Calculated properties

In the lab, In2O3 (bixbyite, Ia-3) shows an optical gap of 3.71 eV. At the LDA (VWN) level, In2O3 (indium oxide) (R3m, No. 160) shows a calculated bandgap energy of 0.50 eV.
According to HSE06 hybrid DFT, SrC2N2Se2 (C2/c, No. 15) (with the lattice vectors of CaC2N2Se2) has a calculated E_g (direct) of 4.315 eV.
According to DFT-LDA, WSn2SSe5 (P3m1, No. 156) has an electronic density of states near the Fermi level (within about 0.2 eV) of 0.200 states/eV per atom.
According to r2SCAN meta-GGA, ordered In2.5Al0.5P2Bi (P3m1, No. 156) has an electronic density of states near the Fermi level (within about 0.4 eV) of 0.138 states/eV per atom.
At the EAM (force field) level, Ta2Co (I4/mcm) (-2% biaxial strain in the (001) plane) shows an energy relative to the unstrained structure of 9.512 meV/atom and an average in-plane normal stress (+ tensile, − compressive) of -4.779 GPa.
At the r2SCAN meta-GGA level, LuAuO2 (P63/mmc, No. 194) shows a formation energy of -2.43 eV atom⁻¹.
According to DFT-LDA, CuAu-ordered Ga0.5Al0.5N (under 4 GPa pressure) has a volume of 10.5 Å^3/atom.
Experiment gives unstrained BeO (P63mc) a volume of 6.90 Å³/atom (diffraction). At the PET-OMat-S (machine-learned potential) level, zinc-blende beryllium oxide ((001) biaxial strain, ε = -1.5%) shows a volume of 6.9 Å^3/atom.
At the r2SCAN meta-GGA level, LaInSiSn (Pmmm, No. 47) (with the lattice vectors of LaInGaSn) (remark: doubtful) shows a mean Fermi velocity ⟨v_F⟩ of 7.390 10⁵ m/s.
At the rVV10 level, Sn2PbGeSe2Te2 (Pm, No. 6) ((001) biaxial strain, ε = -0.8%) shows an energy relative to the unstrained structure of 0.898 meV/atom and an average in-plane normal stress (+ tensile, − compressive) of -0.596 GPa.
According to r2SCAN meta-GGA, ordered Na0.5Li0.5O (P-6m2, No. 187) has a volume of 10.9 Å^3/atom.
According to WC, YZrBi (I4/mmm) has a formation energy of -0.64 eV atom⁻¹.
At the DSH level, RbScGeCl6 (P312, No. 149) shows a calculated E_g (direct) of 6.337 eV.
At the mBEEF level, Hf2GaC (R3m) shows an electronic density of states near the Fermi level (within about 0.2 eV) of 0.250 states/eV per atom, a mean Fermi velocity ⟨v_F⟩ of 6.271 10⁵ m/s and a ΔE relative to P63/mmc of 33.99 meV/atom.
At the vdW-DF3-opt1 level, CrAl4 (Im-3m, No. 229) shows a bulk modulus B of 91 GPa.
According to r2SCAN meta-GGA, Li2BaMg2Ga2 (R-3m, No. 166) has an electronic density of states near the Fermi level (within about 0.2 eV) of 0.645 states/eV per atom.
At the BLYP level, Na2Bi2O2SSe (P4mm, No. 99) (+0.75% strain applied along the [001] axis) shows an energy relative to the unstrained structure of 0.192 meV/atom and a uniaxial normal stress (compression negative) of 0.517 GPa.
According to MACE-MPA-0 (machine-learned potential), TiMo2Cr (P4/mmm, No. 123) has a c44 of 52.30 GPa, an isotropic Poisson ratio (VRH) of 0.357, an aggregate compressional wave velocity V_P of 6.341 km s⁻¹, an aggregate shear-wave velocity V_S of 2.990 km s⁻¹ and an elastic Debye temperature θ_D of 410.0 K.
In the lab, TeO2 (alpha-TeO2 (paratellurite), P41212) shows a smallest direct gap of 3.79 eV (powder, diffuse reflectance spectroscopy). At the HSE06 hybrid DFT level, TeO2 (tellurium dioxide) (P212121, No. 19) shows a calculated E_g (direct) of 4.454 eV.
According to DFT (PBEsol), Ag2ZnSiSSe3 (Cm) has a minimum optical phonon frequency ω_min at the Γ point (imaginary modes negative) of 39.22 cm^-1.
According to rev-vdW-DF2, Li2PdAl (F-43m, No. 216) (with the lattice vectors of Li2AgAl) has an electronic density of states near the Fermi level (within about 0.2 eV) of 0.403 states/eV per atom and a mean Fermi velocity ⟨v_F⟩ of 8.011 10⁵ m/s.
At the DFT-LDA level, SrAu2Sn2 (P21/m, No. 11) (remark: doubtful: it includes the strain energy of another functional's geometry) shows a formation energy of -0.60 eV atom⁻¹.
At the mBEEF level, ordered Sr0.25Ca0.75Cl2 (Pm-3m, No. 221) (remark: doubtful: the cell and its end members may not have kept one structure) shows a formation energy referenced to the Fm-3m phases of SrCl2 and CaCl2 of 5.737 meV/atom.
According to BEEF-vdW, Ta3Nb3As3Sb2P (C2) (-2.25% biaxial strain in the (001) plane, other dimensions held) has an energy relative to the unstrained structure of 24.70 meV/atom and an average in-plane normal stress (+ tensile, − compressive) of -9.747 GPa.
At the PET-OMat-S (machine-learned potential) level, LiAgHgSiSe3Te (P1) shows an aggregate shear-wave velocity V_S of 1.627 km s⁻¹ and an elastic Debye temperature θ_D of 180.5 K.
At the PBEsol+SOC level, BaTa2F6 (P-31m) shows a calculated E_g (direct) of 0.199 eV.
At the DFT-LDA level, ordered In0.6Ga0.4P0.6As0.4 (R3m, No. 160) (remark: doubtful: it includes the strain energy of another functional's geometry) shows a formation energy of -0.24 eV atom⁻¹.
According to DFT (PBEsol), SrSnWO6 (P312) has a CBM effective mass of 0.66 m0.
At the DFT (PBEsol) level, TiVW2 (F-43m) shows an electron-phonon resistivity at 300 K of 11.4 μΩ cm.
At the PET-OMat-S (machine-learned potential) level, Ca2La4CoNi3 (Cm, No. 8) ((001) plane strained biaxially by +2%, remaining dimensions unchanged) shows a minimum optical phonon frequency ω_min at the Γ point (imaginary modes negative) of 49.75 cm^-1.
According to PBEsol+D3(BJ), ordered Bi2S0.5Se1.5Te (R3m, No. 160) has a direction-averaged hole mass m_h (harmonic mean) of 0.549 m0.
According to SevenNet-l3i5 (machine-learned potential), ZrOsSi (P-62m, No. 189) has a G_Hill of 51.05 GPa, a Young's modulus (Voigt–Reuss–Hill average) of 141.5 GPa, a c11 of 281.3 GPa, a c12 of 166.9 GPa, a c13 of 182.2 GPa and a c33 of 243.5 GPa.